DFT results

BaTcO₃ [#221] by DFT-r2SCAN => ΔHf -2.41 eV per atom
B20 OsSi(210) surface by DFT-r2SCAN => surface energy σ 2.53 J/m^2
NbP [#187] by DFT-r2SCAN => ρ 6.42 g/cm3, decomposition energy ΔEd (compound minus competing phases) 11 meV/atom, atomization energy per atom 6.01 eV per atom, electronic density of states at the Fermi level N(EF) 0.19 per eV per atom; vs experimental value: NbP (tetragonal, I41md): density = 6.5 g/cm³ (298 K)
ordered Sr₀.₅Ca₀.₅O [#123] by G0W0 with spin-orbit coupling => calculated energy band gap 5.91 eV
Mg₂ZnN₂ [#139] by AFQMC on cohesion (against r2SCAN) => AFQMC correction to the cohesive energy -0.10 eV per atom
O1-NiO2 [P-3m1] by r2SCAN+U+rVV10 => elastic shear modulus 54 GPa, modulus of elasticity 134 GPa
Ba₃LaH₈ [#221] by DFT-r2SCAN => magnetization M 0.00 Bohr magnetons per atom
K₃BrCl₂ [#164] by DFT-HSE06 => calculated energy band gap 5.80 eV
SrTa₂N₄ [#63] by HSE06 under pressure (with r2SCAN's cells and pressures) => volume deformation potential aV of the smallest direct HSE06 gap 3.33 eV
PdSe₄S₂I₂ [#2] by optB86b-vdW => V/N 27.6 A^3/atom
NdNi₂Bi₂(211) surface [#129], NM calculation by DFT-r2SCAN (remark: perhaps lowered by a distortion) => surface energy σ 0.69 J/m^2
ordered MgSiAs₀.₅P₁.₅(210) surface [#5] by DFT-r2SCAN => surface energy σ 0.88 J/m^2
Cs4InI5 [P4], reaction: release_I by the RPA on a reaction (on r2SCAN's orbitals) => RPA energy of the decomposition reaction yielding solid I 0.94 eV per I atom
PrCoGe₂ [#63] by r2SCAN+rVV10 => elastic shear modulus 55 GPa, modulus of elasticity 140 GPa
ZnSiO₃ ilmenite by DFT-r2SCAN => bulk elastic modulus 215 GPa; vs experimental value: bulk modulus = 216 GPa (ilmenite, static compression XRD)
ZrGe2O6 [P-31m] by G0W0@r2SCAN => calculated direct–fundamental quasiparticle gap difference (G₀W₀, electron–hole interaction neglected) 0.21 eV
Li₃WO₄ [#13] by DFT-HSE06 => calculated energy band gap 1.10 eV
AlSiO₃(OH) phase Egg by derived from the RPA on the volume (on r2SCAN's orbitals) => ρ_RPA 3.636 g/cm3; vs experimental value: density = 3.84 g/cm³ (phase Egg)
KHCO₂ [#63] by diffusion Monte Carlo on cohesion (with LDA's fixed nodes) => atomisation energy per atom calculated with diffusion QMC 4.64 eV per atom
Na₂HgGeSe₄(100) surface [#121] by DFT-r2SCAN => surface energy σ 0.19 J/m^2
ZnIn₂SnO₆ [#146] by r2SCAN+rVV10 => magnetization M 0.00 Bohr magnetons per atom
Ba₂Sb₂O₇ [#74] by the RPA on formation and cohesion (on r2SCAN's orbitals) => cohesive energy in the random-phase approximation 4.65 eV per atom, ΔEf^RPA -2.26 eV per atom
SnVO₂ [#12] by DFT-r2SCAN => ΔHf -1.89 eV per atom
Ba₈As₅H [#5] by the RPA on formation and cohesion (on r2SCAN's orbitals) (remark: from grey As) => ΔEf^RPA -1.21 eV per atom
thiospinel MnCr₂S₄(100) surface by DFT-r2SCAN (remark: may be polar) => surface energy σ 0.86 J/m^2
Ba₂O(SO₄) [#140], (112) facet by DFT-r2SCAN (remark: perhaps lowered by a distortion) => surface energy σ 0.65 J/m^2
Bi₂Sn₂Te₅(0001) surface [#164] by r2SCAN+rVV10 => IP 5.07 eV
Ba₂SiS₄ [#62] by PBEsol-1/2 => difference between the minimum direct gap and the fundamental gap in PBEsol-1/2 0.00 eV
MoRu₂ [#12] by OFR2 => calculated energy band gap 0.00 eV
orthorhombic CaHfO₃ by derived from the RPA on formation and cohesion (on r2SCAN's orbitals) => random-phase approximation (RPA) formation energy E_f normalized per O atom -6.08 eV
InO(OH) [#31] by DFT-r2SCAN => minimum direct band gap in r2SCAN (starting point of the model) 2.55 eV; vs experimental value: optical gap = 3.7 eV (at an unstated temperature, by diffuse reflectance, on a powder)
Mo₂SbS₂ [#11] by DFT-r2SCAN => V/N 19.2 A^3/atom; vs experimental value: volume = 18.68 Å³/atom (diffraction)